Within DFT (PBEsol), Y₂FeC (space group No. 71) ((001) biaxial strain, ε = +0.5%) is found to have a magnetization M of 0.20 μB/atom.
Within mBEEF, Fe₂Ni₉Pb (space group No. 123) is found to have a magnetization M of 0.97 μB/atom.
Fe9Al2Ge (space group P-3m1) was studied in HISS, where its magnetization M equals 2.08 μB/atom.
Within DFT (LDA), VAu₃ (space group No. 221) (lattice parameters set to VPt₃ values) is found to have a magnetization M of 0.82 μB/atom.
Within DFT (PBEsol), MgMoF6 (space group P-31c) (-1.6% biaxial strain in the (0001) plane) is found to have a magnetization M of 0.25 μB/atom.
Within LDA+U, Pr3Sn (space group Pm-3m) is found to have a magnetization M of 2.29 μB/atom.
VMn₃Se₆ (space group No. 148) ((0001) biaxial strain, ε = +0.8%) was studied in DFT (PBEsol), where its magnetization M equals 0.95 μB/atom.
Measurements on unstrained UPSe (I4/mmm) find a saturation moment per atom of 0.3433 μB (5 K, spontaneous moment from easy-axis magnetisation). Within DFT (PBEsol), UPSe (space group P4/nmm) (+1.6% uniaxial strain along [001]) is found to have a magnetization M of 0.71 μB/atom.
Within DFT (PBEsol), Cs₂RbMnO₄ (space group No. 44) (spin-parallel state) is found to have a magnetization M of 0.25 μB/atom.
Fe₈Pt₆CoPd (space group No. 2) was studied in DFT (r2SCAN), where its magnetization M equals 1.87 μB/atom.
Within r2SCAN+rVV10, nickel(II) orthosilicate spinel ((001) in-plane biaxial strain of +3%, no out-of-plane cell relaxation) is found to have a magnetization M of 0.57 μB/atom.
Within DFT (PBEsol), Y₆IrO₁₂ (space group No. 148) (under uniaxial strain of +3% in the [0001] direction) is found to have a magnetization M of 0.16 μB/atom.
Within DFT (LDA), MnAgCuAl (space group No. 216) ((001) biaxial strain, ε = +2%) is found to have a magnetization M of 0.88 μB/atom.
TaMnCo2 (space group P4/mmm) (spins parallel) was studied in DFT (PBEsol), where its magnetization M equals 0.49 μB/atom.
Within PBEsol+SOC, C₁₀H₁₄FeN₄O₁₂ (space group No. 2) is found to have a magnetization M of 0.10 μB/atom.
Mn₄FeRu₃Ni₄Al₄ (space group No. 215) (lattice parameters set to Mn₄FeRu₃Ni₄Ga₄ values) was studied in DFT (r2SCAN), where its magnetization M equals 1.02 μB/atom.
Within BEEF-vdW, PbCaFeN2 (space group C2/m) is found to have a magnetization M of 0.36 μB/atom.
TaV₂C₂ (space group No. 194) (lattice parameters set to TaTi₂C₂ values) was studied in DFT (PBEsol), where its magnetization M equals 0.13 μB/atom.
Within hybrid DFT (HSE06), LiCa₂RuO₆ (space group No. 87) (under uniaxial strain of -0.8% in the [110] direction) is found to have a magnetization M of 0.10 μB/atom.
Within hybrid DFT (HSE06), PdF2-type NiF2 (space group Pa-3) (spins tetrahedral) is found to have a magnetization M of 0.00 μB/atom.
Within DFT (PBEsol), HfV₂In (space group No. 123) (lattice parameters set to HfZr₂In values) is found to have a magnetization M of 0.75 μB/atom.
RuCo₄NiTi₂ (space group No. 166) was studied in DFT (r2SCAN) (remark: doubtful), where its magnetization M equals 0.86 μB/atom.
V2Pt2Se7Te (space group P3m1) (spins ferromagnetic) was studied in rVV10, where its magnetization M equals 0.20 μB/atom.
CoCu₂Al₄ (space group No. 166) was studied in HISS, where its magnetization M equals 0.27 μB/atom.
CoPtRu₆Si₈ (space group No. 6) was studied in AM05, where its magnetization M equals 0.03 μB/atom.
Within DFT (r2SCAN), Ca2MgRhO6 (space group R-3) (-3.6% biaxial strain in the (0001) plane) (remark: not the ground state) is found to have a magnetization M of 0.30 μB/atom.
CsFeSb (space group P4/nmm) (at 8 GPa) was studied in DFT (PBEsol), where its magnetization M equals 0.00 μB/atom.
Within HISS, ReFeCoGe (space group No. 216) is found to have a magnetization M of 1.00 μB/atom.
CuAs₂O₆ (space group No. 2) was studied in LC-ωPBE, where its magnetization M equals 0.11 μB/atom.
Within DFT (PBEsol), Ba₂NiO₃F (space group No. 129) is found to have a magnetization M of 0.13 μB/atom.
Within WC, MnFeRhGe (space group No. 216) is found to have a magnetization M of 1.01 μB/atom.
Within rev-vdW-DF2, Co₂AgAl (space group No. 123) (lattice parameters set to Co₂CuAl values) is found to have a magnetization M of 0.44 μB/atom.